Calculated properties

| Compound | Space group | System | Theory | Remark | Result | experiment |
|---|---|---|---|---|---|---|
| SbP | Cmc2₁ | - | r²SCAN+D4 | - | mean atomic volume 25 Å³/atom | - |
| Cu₆BeAl (110) surface | Fm3̄m | - | DFT (r2SCAN) | - | surface energy σ 1.8 J m-2 | - |
| LiPt₂Al₄ | R3̄m | wavelength: 800, thickness: 10 | PBEsol, for the best-conducting or the mean polarisation | - | lowest plasmon energy (best-conducting or mean polarization) 2.47 eV | - |
| YB | Cmcm | - | r²SCAN+rVV10 | - | shear modulus G 52 GPa; elastic modulus 125 GPa | - |
| Bi₇Te₁₀I | P3m1 | - | rev-vdW-DF2 | - | theoretical smallest direct gap 0.37 eV | - |
| Na₂Zn₄W₄SiO₁₆F₆ | P1̄ | - | r²SCANh | - | formation energy -2.4 eV/atom | - |
| beta-PtI2 | P21/c | - | DFT (r2SCAN) | - | theoretical density 7.12 g/cm^3; energy above the lowest-energy combination of other phases 0 meV atom⁻¹; atomisation energy per atom 2.94 eV/atom | density = 7.65 g/cm³; PtI2 (phase not stated): cohesive energy = 2.87 eV per atom (heats of formation) |
| TlNbI₃Br₂Cl | Cc | - | r²SCAN+rVV10 | - | mean atomic volume 35 Å³/atom | - |
| Ba₁₀Ge₇O₃ | P6̄m2 | - | DFT (r2SCAN) | - | formation energy -1.3 eV/atom | - |
| GeO | P2₁2₁2₁ | - | hybrid DFT (HSE06) | - | theoretical smallest direct gap 1.67 eV | - |
| HfTi₂N₃ | P3̄m1 | double counting: following, bands: r2scan, kelvin: 600, wavelength: 633 | r²SCAN+DMFT at 600 K with no U on the anions | - | paramagnetic gap from the DMFT optics calculation 0.0 eV; 633 nm optical reflectivity within DMFT 83 %; absorption coefficient at a wavelength of 633 nm from dynamical mean-field theory 62.2 per μm; DMFT optical spectral weight below 0.5 eV relative to band theory 98 %; DMFT solar absorptance of a flat metal surface 24 %; light transmittance τ_v (10 nm film, DMFT) 66 % | - |
| Li₂BaSn₂Te₄ | R3̄m | - | r²SCAN+rVV10 | - | lowest zone-center optical phonon frequency 30 1/cm; maximum phonon frequency ω_max at Γ (with NAC) 329 1/cm; mean wavenumber of the polar vibrational modes 52 1/cm | - |
| V7Si2N10 | P63/mmc | - | DFT (r2SCAN) | - | theoretical density 5.31 g/cm^3; energy above the lowest-energy combination of other phases 64 meV atom⁻¹; atomisation energy per atom 5.98 eV/atom; total density of states (TDOS) at E_F 0.27 per eV per atom | - |
| ZrPt3 | P63/mmc | (10-10) surface | r²SCAN+rVV10 | - | surface energy σ 2.4 J m-2 | - |
| CsInZrTe₃ | P2₁/c | - | DFT (r2SCAN) | - | magnetic moment 0.0 μB/atom | - |
| CuV2O6 | P-1 | - | r²SCAN+U | the magnetic order is undecided | magnetic moment 0.1 μB/atom | - |
| Bi4(O2)F10 | P-1 | - | r²SCAN+rVV10 | - | formation energy -2.3 eV/atom | - |
| Ho4Sb3 | I4/mmm | - | DFT (PBEsol) | - | mean atomic volume 27 Å³/atom | Ho4Sb3 (I-43d): volume = 26.67 Å³/atom (diffraction) |
| β-Ba₂TiO₄ | - | - | DFT (r2SCAN) | - | shear modulus G 32 GPa; elastic modulus 82 GPa | - |
| MgPt₃O₆ | R3 | - | hybrid DFT (HSE06) | - | theoretical smallest direct gap 2.16 eV; theoretical density 10.32 g/cm^3; energy above the lowest-energy combination of other phases 276 meV atom⁻¹ | - |
| Fe₃Te | Pmmn | - | DFT (r2SCAN) | the magnetic order is undecided | largest site-resolved magnetic moment 2.95 μ_B; μ_0M_s 1.35 T; absolute value of the spin polarization at E_F 8 %; magnetic energy difference ΔE = E_other − E_FM (lowest-energy other order) 1 meV per magnetic atom | - |
| HgSbO₃ | P4₁2₁2 | - | DFT (r2SCAN) | - | magnetic moment 0.0 μB/atom | - |
| RuTeSe (110) surface | P2₁3 | - | DFT (r2SCAN) | - | surface energy σ 1.2 J m-2 | - |
| PdBr₂ | Pnma | - | DFT (r2SCAN) | - | mean atomic volume 29 Å³/atom | PdBr2 (C2/c): volume = 27.39 Å³/atom (diffraction) |
| orthorhombic HgO | - | - | r²SCAN+D4 | - | magnetic moment 0.0 μB/atom | - |
| Mo₄SiSe₈ | F4̄3m | - | r²SCAN+rVV10 | - | magnetic moment 0.0 μB/atom | - |
| TiAl9 | Cmmm | - | DFT (r2SCAN) | - | incompressibility 102 GPa | - |
| NaCaPbInSe₄ | Imma | - | DFT (r2SCAN) | - | shear modulus G 29 GPa; elastic modulus 72 GPa | - |
| CdZn2Sb3 | P21/c | - | DFT (r2SCAN) | - | mean atomic volume 27 Å³/atom | - |
| Ag2CdGeTe4 | I-42m | temperature: 300 | Boltzmann equation in r²SCAN+rVV10 | - | mean relative spectral width of the phonon modes at room temperature from Boltzmann transport theory at the r²SCAN level 5.23 %; coherence fraction κ_C/(κ_P + κ_C) at room temperature from r2SCAN BTE calculations 12.57 % | - |
| RaPo | Fm3̄m | - | hybrid DFT (HSE06) | - | theoretical energy band gap 2.2 eV | - |
| La₃Cu₃BiSb₃ (0001) surface | R3m | - | DFT (r2SCAN) | - | surface energy σ 0.5 J m-2 | - |